Computed values

Calculations on rhombohedral perovskite potassium niobate (uniaxially strained by -0.8% along [11-20]) with DFT (PBE) (remark: without LO-TO splitting) yield a highest-frequency Γ mode without LO–TO splitting of 596 1/cm. Experiment gives unstrained KNbO3 (R3m) a highest zone-centre phonon of 600 cm⁻¹ (A1(TO) frequency).

Calculations on Rb$_3$Fe$_2$F$_9$ in P6$_3$/mmc, No. 194 with PBE+U yield a magnetic moment of 0.71 μB/atom.

With DFT (PBEsol), we obtain for In2AlAs2Sb in Imm2 (-2% uniaxial strain along [001]) a lattice parameter a of 4.336 angstrom, a cell parameter along the b axis of 4.364 angstrom, a lattice parameter c of 17.93 angstrom, a calculated density of 5.172 g/cm^3, a mean nearest-neighbor separation of 2.596 angstrom and a distance from antimony to the closest atom in its first coordination shell of 2.645 angstrom.

With DFT (PBEsol), we obtain for TaNbO$_5$ in Pmc2$_1$, No. 26 ((010)-plane biaxial strain: +2.4%) a low-frequency dielectric constant of 16.1.

With PET-OMat-S (machine-learned potential), we obtain for Ti2Ga in P63/mmc (at 5 GPa) a softest optical mode frequency at q = 0 (negative if unstable) of 88.52 1/cm.

Calculations on Ti$_3$W$_3$Al$_2$C$_4$ in P-3m1, No. 164 with DFT (PBE) yield a lattice parameter a of 3.027 angstrom, a lattice parameter c of 18.74 angstrom, a calculated density of 8.903 g/cm^3, a mean nearest-neighbor separation of 2.231 angstrom, a distance from aluminum to the closest atom in its first coordination shell of 2.796 angstrom and a maximum first-shell bond length around aluminum of 3.027 angstrom.

With DFT (PBEsol), we obtain for GeSi$_2$N$_4$ in Pm, No. 6 a calculated smallest direct gap of 3.374 eV.

Calculations on TiO2-II in Pbcn with GFN1-xTB (tight binding) yield a directionally averaged hole effective mass (harmonic mean) of 1.050 m_e. Experiment gives TiO2 (anatase, I41/amd) a hole mass of 0.8 m_e (298 K).

Calculations on BeMg in P-6m2, No. 187 (at a pressure of 8 GPa) with PBE+D3(BJ) yield a DOS near E$_F$ (about ±0.2 eV) of 0.216 states/eV per atom.

With PBE0@PBE, we obtain for Mo$_4$SSe$_5$Te$_2$ in P3m1, No. 156 ((0001)-plane biaxial strain: +0.8%) a calculated smallest direct gap of 2.194 eV.

Calculations on Mn$_3$Ge in P6$_3$/mmc, No. 194 with DFT (PBEsol) yield a ΔE$_f$ of -0.10 eV/atom.

With LAK, we obtain for tetragonal zirconium dioxide ((001)-plane biaxial strain: -0.8%) a volume of 11.5 Å³ per atom. Experimentally, unstrained ZrO2 (P42/nmc) has a volume of 11.16 Å³/atom (diffraction).

With PET-OMat-S (machine-learned potential), we obtain for W$_3$MoO$_{12}$ in P4mm, No. 99 a volume of 14.3 Å³ per atom.

With PBE+D3(BJ), we obtain for TaVO5 in P21/m (+1.2% shear strain between [100] and [010]) a distance from oxygen to the closest atom in its first coordination shell of 1.583 angstrom.

Calculations on CdSnSe2 in P4mm with rev-vdW-DF2 (remark: doubtful) yield a DOS near E$_F$ (about ±0.2 eV) of 0.228 states/eV per atom.

Calculations on Mn$_2$FeCo in P4mm, No. 99 with DFT (PBE) yield a volume of 11.4 Å³ per atom.